Simulation summary

MoZrN2 [P-6m2], (11-20)-oriented surface, slab thickness = 4.5 Å; PET-OMAD-S (machine-learned potential); specific surface energy 1.84 J/m2
WAg4O4 [I4/mmm], (001)-oriented surface, slab thickness = 7.3 Å; r²SCAN; ⟨dNN⟩ 2.109 Å; z_max − z_min of the slab's atomic positions 5.104 Å; minimum interatomic distance 1.878 Å
MoSTe, 2D sheet, +1% in-plane biaxial strain; PBE (remark: doubtful); E_vac − E_VBM 4.37 eV
InAlGa6O12 [P1]; PBEsol; mass per unit volume 5.786 g/cm3; ⟨dNN⟩ 1.862 Å; lattice constant a 6.166 Å; b lattice parameter 6.325 Å; cell parameter along the c axis 6.635 Å; average distance d_avg from Al to the 4 nearest atoms 1.769 Å
ZnGeN2 [R3m], (11-20) surface, 4.8 Å film; PBE; conduction band minimum below the vacuum level 5.05 eV
Mo3Fe3Ge2 [Pmmm]; SevenNet-0 (machine-learned potential) (remark: doubtful: it relaxed to a cell whose proportions differ from the given one's by over 8%); volume per atom 13.8 A^3/atom
ordered Sn0.5Ge0.5 [F-43m], substitutional Sb impurity at the Sn site, on 1 of 16 sublattice sites; PBE; DOS within ~0.4 eV of EF 0.132 states/eV per atom
ScNi2 [Fd-3m], Ti substituting for Sc, 1 in 8; r²SCAN; DOS within ~0.4 eV of EF 0.836 states/eV per atom
La3Ga [Pm-3m], (111) surface, 14.3 Å film; MACE-MPA-0 (machine-learned potential); specific surface energy 0.70 J/m2
TaNbN2 [Cmc21], (110) surface, 8.2 Å film; PBEsol; specific surface energy 3.24 J/m2
wurtzite CdS [P6_3mc], (11-20)-oriented surface, slab thickness = 10.5 Å; SCAN; conduction band minimum below the vacuum level 4.27 eV; vs lab value: CdS (P63mc): electron affinity = 4.5 eV (approximate value)
ordered GaSe0.25S0.75 [Pm], neutral Ga monovacancy (site 4 of 4), 32-atom supercell, referenced to the pure elements; PBE+D3(BJ) (remark: doubtful: it includes the strain energy of another functional's geometry); formation enthalpy 2.90 eV
ordered GaSb0.25As0.75 [P-43m]; LDA; frequency of the highest optical mode at Γ in the computed cell 258.5 cm⁻¹; energy of mixing ΔE_mix (reference states: GaSb and GaAs, both in space group F-43m) 24.98 meV/atom
Mo2W [Fmmm], (100)-oriented surface, slab thickness = 6.3 Å; r²SCAN; workfunction 3.95 eV
alpha-alane (AlH3), (11-20)-oriented surface, slab thickness = 11.2 Å; HSE06@PBE (remark: doubtful: the step to a band edge, which was taken from another method's bands, may not hold here); calculated VBM–CBM gap 2.78 eV; vs lab value: bulk AlH3 (R-3c): optical gap = 3.72 eV (powder, UV-vis diffuse reflectance absorption edge)
B2 CoFe [Pm-3m], (110) surface, 8.0 Å film; PBE; magnetic moment 2.23 μB per atom
β-Pd3Mg [Pm-3m], (111)-oriented surface, slab thickness = 4.5 Å; PBE; workfunction 4.56 eV
PbZrO4 [I4_1/amd]; PBE; formation energy from the elements -1.90 eV atom⁻¹
Zr2Al4C5 [R-3m]; LDA; DOS within ~0.4 eV of EF 0.172 states/eV per atom
TiHfZr2Ba4O12 [I4mm]; HSEsol; calculated largest energy gap near the Fermi level 4.118 eV; calculated energy separation between the highest filled and lowest empty states 4.118 eV
β-GaS, neutral Ga monovacancy, supercell size: 32 atoms; PBE+D3(BJ); net spin magnetisation per cell 1 μ_B; maximum spin magnetic moment on a single atom 0.085 μ_B
SnPbSe2 [P4/nmm], (100)-oriented surface, slab thickness = 4.3 Å; PBE0@PBE; calculated minimum direct band gap 2.661 eV
rock-salt TiC [Fm-3m]; PBE; volume per atom 10.2 A^3/atom; vs lab value: volume = 10.13 Å³/atom (diffraction)
wurtzite CdO, (10-10)-oriented surface, slab thickness = 12.4 Å; LDA; conduction band minimum below the vacuum level 5.71 eV
Si3Ge2Sn [P3m1], (11-20)-oriented surface, H-terminated 6.1 Å slab; RPBE; conduction band minimum below the vacuum level 3.09 eV
t-ZrO2, (100)-oriented surface, slab thickness = 7.2 Å; PBE; E_vac − E_VBM 5.99 eV
Mo3WSe4S2Te2 [Pm]; PBE+D3(BJ); volume per atom 20.4 A^3/atom
orthorhombic OsB2, (100)-oriented surface, slab thickness = 4.3 Å; MS2 (remark: doubtful: it includes the strain energy of another functional's geometry); specific surface energy 3.12 J/m2
wurtzite InN [P63mc], neutral Li interstitial, 36-atom cell, N-rich; PBE+D3 (remark: doubtful: it includes the strain energy of another functional's geometry); formation enthalpy -0.10 eV
BiNa [P4/mmm], (101)-oriented surface, slab thickness = 16.9 Å; PBE; workfunction 3.51 eV
ZnCd3Se4 [I-42m], sheet, 1 layer; HSE06@PBE; conduction band minimum below the vacuum level 3.79 eV
PbSeO3, 2D sheet; PBEsol; conduction band minimum below the vacuum level 2.27 eV